Calculated properties

DFT (r2SCAN) predicts that AgLiPbSe2 (space group No. 13) has a volume of 24.8 Å³/atom.

hybrid DFT (HSE06) gives CdPb3SeTe3 (space group No. 8) (under biaxial strain of +3% in the (001) plane, other dimensions fixed) a theoretical band gap of 1.24 eV.

r²SCAN+SOC gives A15 Cr3Rh (+0.5% isotropic strain within the (001) plane) a volume of 12.2 Å³/atom.

DFT (r2SCAN) predicts that Ag2BaPd (space group No. 63) has a density of states within about 0.2 eV of the Fermi level of 0.354 states/eV per atom.

r²SCAN+D3(BJ) gives C4H10Cl2N10Zn (space group No. 15) (+1.2% isotropic strain within the (001) plane) an energy relative to the unstrained cell of 0.250 meV/atom and a mean in-plane stress, positive in tension of 0.281 GPa.

r²SCAN+D3(BJ) gives C2Cl6Zn (space group No. 14) (under 2 GPa pressure) a volume of 21.3 Å³/atom.

MACE-MPA-0 (machine-learned potential) gives Co5Fe2Ni3 (space group No. 12) a volume of 11.2 Å³/atom.

DFT (r2SCAN) predicts that CrCo8 (space group I4/mmm) (+1.6% uniaxial strain along [100]) (remark: doubtful) has a net magnetic moment of 1.42 μB/atom.

DFT (PBEsol) gives La2Ni3Pd4 (space group No. 69) a density of states within about 0.2 eV of the Fermi level of 0.782 states/eV per atom.

mBJ predicts that CaB4O7 (space group Cmcm) (+2.4% biaxial strain in the (001) plane) has a theoretical band gap of 8.06 eV.

DFT (PBEsol) predicts that CdN2Ti (space group No. 33) (constrained to the ZnTiN2 lattice) has a hole mass (harmonic mean over directions) of 1.459 m_e.

SevenNet-l3i5 (machine-learned potential) gives zinc metasilicate (space group No. 155) (-1% isotropic strain within the (0001) plane) a volume of 9.1 Å³/atom. As measured, unstrained ZnSiO3 (C2/c) has a volume of 11.05 Å³/atom (diffraction).

DFT (PBEsol) gives Ag2GeHgS2Se2 (space group No. 42) (remark: without LO-TO splitting) a highest zone-center phonon frequency of 337 cm-1.

PBEsol+DMFT predicts that MnCo2Al (space group P42/mmc) has a theoretical band gap of 0.00 eV.

MACE-MPA-0 (machine-learned potential) gives Ir3CuAl3 (space group R3m) (-1.2% biaxial strain in the (10-10) plane) an energy relative to the unstrained cell of 3.980 meV/atom and a mean in-plane stress, positive in tension of -3.802 GPa.

DFT (r2SCAN) predicts that Al2C4Ti3W3 (space group No. 156) (uniaxial strain ε = +0.8% along [0001]) has a lattice constant a of 3.001 Å, a lattice constant c of 18.86 Å, a density of 9.002 g/cm³, a mean distance to the nearest neighbour of 2.231 Å, a shortest distance from W to its first shell of neighbours of 2.108 Å and a longest distance from W to its first shell of neighbours of 2.129 Å.